Computed values

| Formula | Symmetry | Case | Method | Remark | Result | lab value |
|---|---|---|---|---|---|---|
| B19 PtV | Pmma, orthorhombic | - | r²SCAN | - | ΔH_f -0.60 eV atom⁻¹ | - |
| C₆Si₅W | C222, orthorhombic | - | r2SCAN+SOC | - | N(E) within ~0.4 eV of E_F 0.375 states/eV per atom | - |
| CdPb₂S₃ | Immm, orthorhombic | +1.5% biaxial strain in the (001) plane | GGA-PBEsol | - | cell volume per atom 24.1 Å^3/atom | - |
| AuNiPdSn₂ | P3m1, trigonal | - | r2SCAN+rVV10 | - | calculated VBM–CBM gap 0.00 eV | - |
| Cd3ZnSe3Te | Pm | - | r²SCAN | - | ΔH_f -0.72 eV atom⁻¹ | - |
| NbRh | P4/mmm, tetragonal | - | r²SCAN | - | cell volume per atom 15.6 Å^3/atom | volume 15.38 Å³/atom (diffraction) |
| ordered In₀.₂₅Al₀.₇₅P | P4̄m2, tetragonal | at 0.5 GPa | GW (G0W0@HSE06) | - | calculated VBM–CBM gap 2.52 eV | - |
| ordered Zn₀.₄Cd₀.₆Te | I4̄m2, tetragonal | - | GGA-PBEsol | without LO-TO splitting | top zone-centre optical mode 183 1/cm | - |
| Cd2InPN4 | Pmn21 | - | WC | - | calculated VBM–CBM gap 0.23 eV | - |
| CdCl₆In₂Pb | R3, rhombohedral | - | vdW-DF | - | harmonic mean of the directional hole effective masses 3.709 m_e | - |
| Al₂As₃In | P3m1, trigonal | - | r²SCAN | - | a-axis length 4.112 Å; unit-cell edge length c 10.10 Å; volumetric mass density 4.421 g cm⁻³; average nearest-neighbor distance ⟨d_NN⟩ 2.481 Å | - |
| BeCdTe₄Zn₂ | Cm, monoclinic | - | r²SCAN | - | average electron effective mass 0.14 m_e | - |
| In3Al2AsSb4 | R3m | -1% biaxial strain in the (10-10) plane | GGA-PBEsol | - | lattice strain Δd/d_0 of the (101̄0) planes 0.814 % | - |
| ordered Sn₀.₆₂₅Ge₀.₃₇₅ | P1, triclinic | - | r²SCAN | - | ΔH_f 0.15 eV atom⁻¹ | - |
| CGaV₂ | R3m, rhombohedral | - | GGA-PBEsol | - | compression modulus 191 GPa | - |
| Hf₂O₇Sc₂ | C2/m, monoclinic | - | evGW@r2SCAN | - | calculated minimum vertical band gap 6.846 eV | - |